GaFeMn [P6_3/mmc, No. 194] | DFT-PBE (remark: doubtful: it includes the strain energy of another functional's geometry) | E_f 0.0 eV atom⁻¹
Ni2IrPtSi4 [Pm, No. 6] | DFT (LDA) (remark: doubtful: it includes the strain energy of another functional's geometry) | E_f -0.7 eV atom⁻¹
Mo4SeTe7 [P3m1, No. 156] | rVV10 | E_f -0.2 eV atom⁻¹
SnCuO2 [P4mm, No. 99] | PBE+D3(BJ) | E_f -0.8 eV atom⁻¹
Pb3Sn2Ge5 [R3m, No. 160] | DFT-r2SCAN (remark: doubtful: it includes the strain energy of another functional's geometry) | E_f 0.2 eV atom⁻¹
GaInSe2 [P6_3mc, No. 186] | PET-MAD-S 1.6+D3(BJ) (machine-learned potential) | E_f -0.7 eV atom⁻¹
B2 MoW [Pm-3m, No. 221] | DFT-PBE | E_f 0.0 eV atom⁻¹
BiSc6Sb [P-6m2, No. 187] | DFT (LDA) (remark: doubtful: it includes the strain energy of another functional's geometry) | E_f -0.5 eV atom⁻¹
MoVSi4 [Cmmm, No. 65] | DFT-PBEsol (remark: doubtful: it includes the strain energy of another functional's geometry) | E_f -0.6 eV atom⁻¹
SC16 GaAs [Pa-3] | DFT-PBEsol (remark: doubtful: it includes the strain energy of another functional's geometry) | E_f -0.2 eV atom⁻¹ [expt.: GaAs (F-43m): formation enthalpy -71 kJ/mol, or -0.368 eV/atom (298 K)]
GaB5P6 [P31m] | PET-OMat-S (machine-learned potential) | E_f -0.3 eV atom⁻¹
BaAuAs [P63/mmc] | SCAN (remark: doubtful: it includes the strain energy of another functional's geometry) | E_f -1.2 eV atom⁻¹
ScInO3 [R-3] | DFT-r2SCAN (remark: doubtful: it includes the strain energy of another functional's geometry) | E_f -2.8 eV atom⁻¹
NiCr3As4 [P-3m1, No. 164] | DFT (LDA) (remark: doubtful: it includes the strain energy of another functional's geometry) | E_f -0.1 eV atom⁻¹
Ni3FeMn2 [Pmmm, No. 47] | DFT-PBEsol | E_f 0.1 eV atom⁻¹
L12 Pt3Ga [Pm-3m] | PET-OMat-S (machine-learned potential) | E_f -0.4 eV atom⁻¹ [expt.: formation enthalpy -165 kJ/mol (powder, direct synthesis calorimetry at 1373 K)]
LiCuFBr [R3m] | PET-MAD-S 1.6 (machine-learned potential) | E_f -1.6 eV atom⁻¹
Al2ScBiO6 [R3, No. 146] | DFT-PBEsol | E_f -2.7 eV atom⁻¹
Mg3SeTe2 [P3m1] | DFT-PBE | E_f -1.0 eV atom⁻¹
ZnMg3F8 [Immm, No. 71] | SevenNet-l3i5 (machine-learned potential) | E_f -3.3 eV atom⁻¹
Mn2FeCuO6 [R3, No. 146] | DFT-r2SCAN (remark: doubtful: it includes the strain energy of another functional's geometry) | E_f -1.7 eV atom⁻¹
Ti2NbSi6 [C222, No. 21] | rev-vdW-DF2 (remark: doubtful: it includes the strain energy of another functional's geometry) | E_f -0.5 eV atom⁻¹
Sr2GeMnO6 [P-3m1, No. 164] | r2SCAN+rVV10 (remark: not the ground state; doubtful: it includes the strain energy of another functional's geometry) | E_f -2.5 eV atom⁻¹
GaAlO3 [R3] | DFT-PBE | E_f -2.4 eV atom⁻¹
SbMoN [P4/nmm] | DFT-PBEsol | E_f 0.4 eV atom⁻¹
MnMgCl2Br2 [C2/m] | rVV10 | E_f -1.5 eV atom⁻¹
V3Ta2CN4 [P3m1, No. 156] | PET-OMat-S (machine-learned potential) | E_f -1.0 eV atom⁻¹
InGa5N6 [P-3m1, No. 164] | PET-OMAD-S (machine-learned potential) | E_f -0.1 eV atom⁻¹
ZrGeO4 [P2_1/c, No. 14] | MACE-MPA-0 (machine-learned potential) | E_f -2.6 eV atom⁻¹
rock salt TaC | DFT-PBEsol | E_f -0.7 eV atom⁻¹ [expt.: formation enthalpy -144.1 kJ/mol (298 K)]
anatase TiO2 | MACE-MPA-0+D3(BJ) (machine-learned potential) | E_f -3.2 eV atom⁻¹ [expt.: formation enthalpy -3.25 eV/atom (anatase, 298 K)]
PbH4 [Cmcm, No. 63] | RPBE (remark: doubtful: it includes the strain energy of another functional's geometry) | E_f 0.2 eV atom⁻¹